DFT results

Formula & Space group & System & Functional & Remark & Result & experiment \\
\hline
WS2 & P6_3/mmc & nanosheet, 1L & DFT (LDA) & - & ionization potential 5.9 eV & WS2 (R3m): ionisation energy 5.74 eV (film, 1 layer) \\
Ag7Cu6Al & Pm & neutral Cu vacancy (site 6 of 6), simulation box of 28 atoms & DFT (LDA) & - & N(E) within ~0.4 eV of E_F 0.290 states/eV per atom & - \\
FeCoPd & I4mm & (110) slab, 3.9 Å slab & DFT-PBEsol & - & average nearest-neighbor distance ⟨d_NN⟩ 2.356 Å; distance between the top and bottom atomic planes of the slab 1.962 Å; smallest interatomic separation 2.269 Å & - \\
Mo6PtAl & Pm-3 & - & DFT-PBE & - & N(E) within ~0.4 eV of E_F 0.688 states/eV per atom & - \\
wurtzite AlAs & P6_3mc & (10-10) slab, 14.0 Å slab & HSE06@PBE & - & computed minimum direct band gap 2.370 eV & bulk AlAs (phase not stated): smallest direct gap 3.1 eV (2 K) \\
Al & Fm-3m & - & DFT (LDA) & - & N(E) within ~0.2 eV of E_F 0.383 states/eV per atom; mean magnitude of the group velocity on the Fermi surface 14.91 10⁵ m/s & - \\
YGa2N3 & P3m1 & neutral N interstitial, simulation box of 24 atoms & DFT-PBEsol & doubtful: the moment doesn't fit the electron count, so bands are partly filled on this k-mesh & total magnetic moment per cell 0.892 Bohr magnetons; maximum atom-resolved spin moment 0.183 Bohr magnetons & - \\
AlPO4 & I-4 & (100) slab, 10.1 Å slab & HSE06@PBE & - & computed bandgap energy 5.8 eV & bulk AlPO4 (phase not stated): optical gap 8.1 eV \\
InGa2AlP4 & Cm & (010) slab, 4.0 Å slab & DFT-PBE & - & average nearest-neighbor distance ⟨d_NN⟩ 2.336 Å; distance between the top and bottom atomic planes of the slab 2.522 Å; smallest interatomic separation 2.307 Å & - \\
Al3N2As & Imm2 & (100) slab, 9.9 Å slab & DFT-PBE & - & surface energy per unit area 0.8 J m-2 & - \\
kawazulite (Bi2Te2Se) & - & nanosheet, N = 2 layers & vdW-DF2 & - & energy of cleavage 0.2 J m-2 & - \\
Y4Hf3SnO14 & R-3m & - & MACE-MPA-0 (machine-learned potential) & - & modulus of rigidity (Hill average) 98.24 GPa; modulus of elasticity (Hill average) 249.5 GPa; c11 309.4 GPa; c12 114.2 GPa; c13 119.2 GPa; c33 302.2 GPa & - \\